First-principles data

r²SCAN+SOC gives C8H7Cl2N3S (P-1) a valence spin splitting of 0.00 meV, a valence spin splitting coefficient α of 0.00 eV Å, a conduction spin splitting of 0.00 meV and a conduction spin splitting coefficient α of 0.00 eV Å. DFT-r2SCAN predicts that FeMnW (Imma) has a nearest neighbours (Fe–Fe) of 2.36 Å, a nearest neighbours (Mn–Fe) of 2.39 Å and a nearest neighbours (W–Mn) of 2.78 Å. r²SCAN+rVV10 gives CuSb2F12 (P-1) a bulk modulus of 29 GPa. DFT-r2SCAN predicts that CrV3 (Immm) (remark: elastically unstable) has a density of 6.69 g/cm³. r²SCAN+rVV10 gives YSr2S3 (Fddd) a mean Bader charge (Sr) of 1.43 e, a mean Bader charge (Y) of 1.88 e and a mean Bader charge (S) of -1.58 e. DFT-r2SCAN predicts that Zn2Au3Sr (P6/mmm) has a quadrupole coupling size (Zn) of 10.9 MHz and a highest NQR line (Zn) of 3.27 MHz. r²SCAN+SOC gives Rb4GeSiO6 (Cm) a r2SCAN gap with the coupling of 4.10 eV. Measurements on CuGa0.5Al0.5O2 (alloy, R-3m) find a band gap of 2.84 eV (optical absorption). DFT-HSE06 gives ordered CuGa0.5Al0.5O2 (P-3m1) a calculated band gap of 2.89 eV. DFT-r2SCAN gives RhCrV2 (P4/mmm) an elastic constant (C11) of 293 GPa, an elastic constant (C12) of 92.8 GPa, an elastic constant (C13) of 91.7 GPa, an elastic constant (C33) of 279 GPa, an elastic constant (C44) of 91.2 GPa and an elastic constant (C66) of 71.7 GPa. DFT-r2SCAN gives Pd6MgY5 (Immm) a field gradient Vzz (Mg) of -0.17 ×10²¹ V/m², a field gradient's asymmetry (Mg) of 0.67, a quadrupole coupling size (Mg) of 0.810 MHz and a highest NQR line (Mg) of 0.226 MHz. DFT-r2SCAN predicts that Zr2CrTl2S6 (C2/m) has a sizes of spin moments (with spin-orbit coupling, Cr) of 3.27 μB. r²SCAN+U gives EuPdGa3 (Cmcm) a mean spins with what they induce (Eu) of 7.07 μB.